First-principles data

DFT (PBEsol) run on RhSn (P213) finished: density of states within about 0.2 eV of the Fermi level = 0.285 states/eV per atom
r2SCAN+D3(BJ) run on C8H7SbTe2 (P2_1), -0.5% biaxial strain in the (001) plane finished: longest distance from Sb to its first shell of neighbours = 1.777 Å, strain normal to the (001) plane = 0.423 %
r2SCAN+D3(BJ) run on C9H6AuClN3PS3 (P-1), at 6 GPa (remark: doubtful: the cell isn't fully relaxed) finished: hole mass (harmonic mean over directions) = 1.328 m_e
DFT (r2SCAN) run on Bi2O9Si3 (P6_3/m), -0.75% biaxial strain in the (10-10) plane finished: lattice constant c = 9.445 Å, density = 5.640 g/cm³, mean distance to the nearest neighbour = 1.693 Å, shortest distance from Bi to its first shell of neighbours = 2.152 Å, longest distance from Bi to its first shell of neighbours = 2.160 Å, strain normal to the (10-10) plane = 0.331 %
DFT (PBEsol) run on VCu3 (Pmmn) finished: energy of formation = 0.14 eV per atom
DFT (PBEsol) run on intermetallic NaHg (Cmcm) finished: volume = 24.6 Å³ per atom [measured: volume = 25.26 Å³/atom (diffraction)]
DFT (PBEsol) run on Sn2TiO4 (tin titanium oxide) (P4_2/mbc), +3% uniaxial strain along [110] finished: theoretical smallest direct gap = 1.125 eV [measured: unstrained Sn2TiO4 (P42/mbc): band gap = 1.5 eV (powder, surface photovoltage spectroscopy)]
DFT (r2SCAN) run on Cs2TiBr4I2 (Immm) finished: hole mass (harmonic mean over directions) = 1.071 m_e
PET-OMat-S (machine-learned potential) run on intermetallic FePt (Pm-3m) (remark: not the ground state) finished: energy of formation = -0.06 eV per atom [measured: FePt (P4/mmm): formation enthalpy = -46 kJ/mol (high-temperature direct synthesis calorimetry)]
DFT (PBEsol) run on Cd3OSi (Imma) finished: volume = 18.4 Å³ per atom
rev-vdW-DF2 run on As2B2NSb (Imm2), at 2 GPa finished: volume = 15.0 Å³ per atom
DD-RSH-CAM run on F (R-3m), at 6 GPa finished: theoretical band gap = 11.94 eV
HSE06+D3(BJ) run on Pd2SnS6 (palladium tin sulfide) (C2/m), on the lattice of Pd2GeS6 finished: onset of strong absorption (10 per μm) = 1.869 eV, reflectance at 589 nm = 49.08 %, refractive index at 589 nm = 5.255, extinction coefficient at 589 nm = 1.468, refractive index at 193 nm = 1.615, extinction coefficient at 193 nm = 1.435
HISS run on intermetallic VPt2Al4 (R-3m) (remark: not the ground state) finished: net moment = 0.00 μB per atom
TASK run on Al4GaNP4 (Imm2), +2% uniaxial strain along [001], other dimensions held (remark: doubtful: the differences between the cells may be largely numerical noise or rounding) finished: mean electron mass = 0.29 electron masses
DFT-LDA run on H4I4SeTe3Zr4 (R3m) finished: theoretical band gap = 1.16 eV
optB88-vdW run on intermetallic HfFe4Ag (F-43m) finished: density of states within about 0.2 eV of the Fermi level = 1.065 states/eV per atom, spin polarisation near the Fermi level = -46.72 %, largest spin moment on one atom = 2.065 μB
hybrid DFT (HSE06) run on As3B2Ga (P6_3mc), +1% biaxial strain in the (0001) plane, other dimensions held finished: theoretical smallest direct gap = 0.856 eV
AM05 run on MgCd2Zn2O5 (magnesium cadmium zinc oxide) (Cm) finished: hole mass (harmonic mean over directions) = 0.384 m_e
rev-vdW-DF2 run on NbSe2 (niobium selenide) (P6_3/mmc), +1.5% uniaxial strain along [1-100] finished: theoretical band gap = 0.00 eV [measured: unstrained NbSe2 (P-6m2): band gap = 0 eV (a metal, no gap)]
hybrid DFT (HSE06) run on Er2Zr2O7 (erbium zirconium oxide) (C2/m) finished: theoretical band gap = 5.71 eV
DFT (r2SCAN) run on intermetallic Sc3Cu4 (I4/mmm), -0.8% biaxial strain in the (001) plane finished: density of states within about 0.2 eV of the Fermi level = 0.530 states/eV per atom, spin polarisation near the Fermi level = 31.63 %, largest spin moment on one atom = 0.344 μB, energy relative to the unstrained cell = 0.812 meV/atom, mean in-plane stress, positive in tension = -0.975 GPa
DFT (r2SCAN) run on Pt2Cu3Au3 (P2/m) finished: density of states within about 0.2 eV of the Fermi level = 0.378 states/eV per atom
DFT (PBEsol) run on intermetallic Al2Co5Ni (I4/mmm) finished: density = 7.718 g/cm³, mean distance to the nearest neighbour = 2.463 Å, lattice constant a = 4.926 Å, lattice constant c = 7.222 Å, mean distance from the Al site to its 12 nearest neighbours = 2.493 Å